trigonal GaBPSb (space group P3m1)
functional: HSE06@PBE
calculated band gap: 1.25 eV

cubic HfPtSi (space group F$\bar{4}$3m), +2.4% biaxial strain in the (001) plane
functional: HSE06@PBE
calculated band gap: 1.24 eV

BN (space group Fmm2), +3% biaxial strain in the (010) plane, other dimensions held
functional: GFN1-xTB (tight binding)
calculated band gap: 3.56 eV
expt.: unstrained BN (hexagonal, P63/mmc): band gap = 6.4 eV (approximate)

α-tin (space group Fd$\bar{3}$m), -3% biaxial strain in the (001) plane
functional: MS2
calculated band gap: 0.00 eV
expt.: unstrained Sn (Fd-3m): band gap = 0 eV (at an unstated temperature)